* Zn₄GeSiO₈ (space group P3m1, trigonal): PBE (remark: doubtful: it includes the strain energy of another functional's geometry) formation energy -1.62 eV per atom
* Mo2Co3Pd3 (space group Pmmm): MACE-MPA-0 (machine-learned potential) formation energy 0.13 eV per atom
* ordered InP₀.₅As₀.₅ (space group P-4m2, tetragonal): r2SCAN (remark: without LO-TO splitting) highest phonon wavenumber at q = 0 (without LO–TO splitting) 298 cm⁻¹
* PbO, sheet, +0.5% uniaxial strain along a shortest lattice vector: r2SCAN ionization energy 5.03 eV
* Cs₂FCl (space group R-3m, rhombohedral): PBE me* 0.43 m0
* B₂S₂Te (space group I4₁md, tetragonal): PBE (remark: doubtful) directional harmonic mean hole mass ⟨1/mh*⟩⁻¹ 0.853 m0
* cubic perovskite cesium cadmium bromide: PBEsol calculated direct band gap 1.131 eV; vs experiment: CsCdBr3 (P63/mmc): optical gap 4.1 eV (experimental value quoted from earlier work)
* GeSe (space group P63mc): rev-vdW-DF2 cell volume per atom 28.6 Å^3/atom; vs experiment: GeSe (Pnma): volume 22.57 Å³/atom (diffraction)
* HfGeSi2O8 (space group I-4m2), +1.6% biaxial strain in the (001) plane: MACE-MPA-0+D3(BJ) (machine-learned potential) cell volume per atom 10.3 Å^3/atom
* In₄PAs₂Sb (space group P3m1, trigonal): PBEsol elastic stiffness constant C44 20.21 GPa, Poisson's ratio νH in the Hill approximation 0.307, empirically estimated Vickers hardness 3.555 GPa, polycrystalline longitudinal sound velocity 3.940 km/s, speed of sound (shear waves, polycrystal) 2.079 km/s, Debye temperature from elastic wave velocities 225.2 K
* Sn₃VS₈, ultrathin sheet, under an in-plane biaxial strain of +3%: rSCAN (remark: doubtful: the cells may be in different spin or electronic states, so their differences needn't come from the stated change) electron work function 6.75 eV
* ordered In₀.₅Ga₀.₅Bi (space group R3m, rhombohedral), (0001)-plane biaxial strain: +0.8%: LDA cell volume per atom 34.1 Å^3/atom
* marcasite iron disulfide, (001)-plane biaxial strain: +1%: WC calculated direct band gap 1.232 eV
* CrFeHgZn (space group P4mm), at 2 GPa: PBEsol (remark: not the ground state) (V − V0)/V0 -1.570 %
* SiO2 (space group Fd-3m), +2% biaxial strain in the (110) plane, other dimensions held: HSE06 calculated direct band gap 6.887 eV; vs experiment: unstrained SiO2 (P42/mnm): optical gap 8.75 eV (single crystal, 290 K, optical absorption threshold)
* rock-salt barium sulfide: r2SCAN a-axis length 6.422 Å, crystal density 4.249 g/cm^3, ⟨dNN⟩ 3.211 Å; vs experiment: a = 6.39 Å (rock salt), density 4.36 g/cm³